Simulation summary

formula & space group & case & functional & remark & result & expt. \\
\hline
VMo$_4$Si$_{10}$ & I4/mmm & - & TM & - & density of states within about 0.4 eV of the Fermi level 0.209 states/eV per atom & - \\
ZrPdIn2 & P4/mmm & - & HSE06 hybrid DFT & - & density of states within about 0.4 eV of the Fermi level 0.357 states/eV per atom & - \\
PuI$_3$ & Cmcm & nanosheet, 2-layer-thick film & rVV10+U & - & largest spin moment on one atom 5.124 μB & - \\
RhIr$_3$ & Fmmm & - & r2SCAN+SOC & - & volume 14.1 Å³ per atom & - \\
ordered Sr$_{0.5}$Ca$_{1.5}$Zn & P4mm & - & HSE06 hybrid DFT & - & theoretical band gap 0.00 eV & - \\
Lu$_2$NbVO$_8$ & C2 & - & DFT (PBEsol) & - & mean distance from Nb to its 4 nearest neighbours 1.870 Å; mean distance from V to its 4 nearest neighbours 1.735 Å & - \\
ZrMo6P4 & P-6m2 & - & SevenNet-l3i5 (machine-learned potential) & - & elastic constant C44 100.3 GPa; highest zone-centre vibration of the computed cell 338.4 cm⁻¹; Poisson's ratio (Hill average) 0.359; longitudinal speed of sound in a polycrystal 6.256 km/s; transverse speed of sound in a polycrystal 2.931 km/s; elastic Debye temperature 397.3 K & - \\
GeTe$_2$ & I$\bar{4}$2d & - & DFT (PBEsol) & - & volume 31.4 Å³ per atom & - \\
LiSrZnF$_6$(11$\bar{2}$0) surface & P312 & film 10.3 angstroms in thickness & PET-MAD-S 1.6 (machine-learned potential) & - & surface energy 0.56 J/m² & - \\
GeSiCSn & I2$_1$2$_1$2$_1$ & neutral germanium-on-tin antisite (Ge$_\text{Sn}$), 32-atom simulation cell & LC-ωPBE & - & theoretical widest gap near the Fermi level 5.388 eV; theoretical gap between filled and empty levels 5.388 eV & - \\
ordered Mg$_{0.5}$Cd$_{0.5}$S$_{0.25}$Te$_{0.75}$(010) surface & Cm & film 6.7 angstroms in thickness & r2SCAN meta-GGA & - & electron affinity 3.39 eV & - \\
Sr$_2$Cu$_3$O$_5$ & Cmmm & - & DFT-LDA & doubtful: it includes the strain energy of another functional's geometry & energy of formation -1.83 eV per atom & - \\
CaNb2O6 & C2/m & - & MACE-MPA-0 (machine-learned potential) & - & lowest optical phonon at the zone centre (negative if imaginary) 123.8 cm⁻¹ & - \\
YAg$_5$Al$_7$ & C2 & cadmium atom occupying an aluminum lattice site (Cd$_\text{Al}$) (next to 6 Ag, 7 Al and 1 Y), 1-in-14 replacement & HSE06 hybrid DFT & - & density of states within about 0.4 eV of the Fermi level 0.217 states/eV per atom & - \\
ordered Ta$_{0.125}$Nb$_{0.875}$N & P$\bar{6}$m2 & - & optB88-vdW & - & density of states within about 0.4 eV of the Fermi level 0.204 states/eV per atom & - \\
Ta$_5$Mo$_4$Ni(110) surface & P4/mmm & film 4.5 angstroms in thickness & DFT (PBEsol) & - & surface energy 2.83 J/m² & - \\
La$_2$Sc$_2$Bi$_2$P & I4/mmm & arsenic atom occupying a bismuth lattice site (As$_\text{Bi}$), 1-in-10 replacement & HISS & - & density of states within about 0.4 eV of the Fermi level 0.642 states/eV per atom & - \\
Pt$_3$TeS$_4$Se & - & neutral selenium-on-sulfur antisite (Se$_\text{S}$) (site 2 of 2) in a sheet, 36-atom simulation cell & rev-vdW-DF2 & doubtful & ionization potential 5.41 eV & - \\
Mn$_3$Fe$_6$Si$_2$Ge & Immm & - & PET-OMat-S (machine-learned potential) & - & bulk modulus 260 GPa & - \\
Ta8Au & I4/mmm & (001) surface, 5.1 Å film & DFT (PBEsol) & - & work function 3.83 eV & - \\
NaTlCl$_4$ & I4$_1$/a & - & r2SCAN meta-GGA & - & energy of formation -1.29 eV per atom & - \\
ordered HgS$_{0.5}$Te$_{0.5}$(110) surface & I$\bar{4}$2d & film 8.8 angstroms in thickness & DFT (PBEsol) & - & theoretical band gap 0.69 eV & - \\
Hf$_2$ZrC$_2$ & R$\bar{3}$m & nitrogen atom occupying a carbon lattice site (N$_\text{C}$), 1-in-14 replacement & DFT (PBEsol) & - & density of states within about 0.4 eV of the Fermi level 0.482 states/eV per atom & - \\
hexagonal Ga2S3 & P61 & - & r2SCAN+SOC & - & energy of formation -0.84 eV per atom & Ga2S3 (Cc): formation enthalpy = -516 kJ/mol, or -1.07 eV/atom (298 K, thermochemical tables) \\